Formula	Space group	System	Functional	Remark	Result	lab value
Mg1 O4 Zn3	Cmmm, no. 65	ε = -3.6% along [100], all other strain components zero	HSE	-	calculated energy band gap 3.34 eV	Mg0.25Zn0.75O (alloy, wurtzite, P63mc): band gap = 3.8 eV (film, 300 K, optical absorption)
WVTe4	R3m	-	r2SCAN+rVV10	-	maximum local spin moment 1.254 μ_B	-
Ru1 Ti3	Immm, no. 71	-	RPA@r2SCAN	-	E_form -0.37 eV atom⁻¹	-
F6 Mn1 V1	R3̄, no. 148	-	GGA-PBEsol	-	calculated energy band gap 0.00 eV	-
Ni2Zn2Ge	P-3m1	-	DFT-LDA	doubtful: it includes the strain energy of another functional's geometry	E_form -0.26 eV atom⁻¹	-
Au1 Pt1	R3̄m, no. 166	-	PBEsol+SOC	-	D(E) averaged from about 0.2 eV below to about 0.2 eV above E_F 0.560 states/eV per atom; average v_F 5.993 10⁵ m/s	-
Cd1 O6 Se1 Ti1	P312, no. 149	-	GGA-PBEsol	without LO-TO splitting	highest-frequency Γ mode without LO–TO splitting 681 cm-1	-
C1 N5 Y4 Zr2	C2/m, no. 12	-	GGA-PBEsol	-	E_form -1.63 eV atom⁻¹	-
rutile WO2	P42/mnm	-	r2SCAN+D3(BJ)	-	mean atomic volume 10.9 A^3/atom	WO2 (P21/c): volume = 11.09 Å³/atom (diffraction)
pseudocubic Si₃P₄	P4̄3m, no. 215	-	GGA-PBEsol	-	K_0 74 GPa	-
MgAc2O4	I4/mmm	-	N12	-	Debye temperature from elastic constants 408.6 K	-
Pt1 Te2	P3̄m1, no. 164	-2.4% equibiaxial strain in (0001)	r²SCAN	doubtful	average v_F 4.483 10⁵ m/s; average in-plane stress (σ_xx + σ_yy)/2 (tensile > 0) -3.053 GPa	-
Al2 In3 N4 Sb1	R3m, no. 160	-	optB88-vdW	-	E_form -0.46 eV atom⁻¹	-
Ga1 Ni1 O3	P6₃/mmc, no. 194	-1% equibiaxial strain in (112̄0)	GGA-PBEsol	without LO-TO splitting	highest-frequency Γ mode without LO–TO splitting 723 cm-1	-
Pb2 S4 Si1	Ama2, no. 40	-	r²SCAN	-	directionally averaged hole effective mass (harmonic mean) 0.957 m_0	-
As1 Ca2 K2 P1	P4mm, no. 99	-	HSE	-	E_form -0.90 eV atom⁻¹	-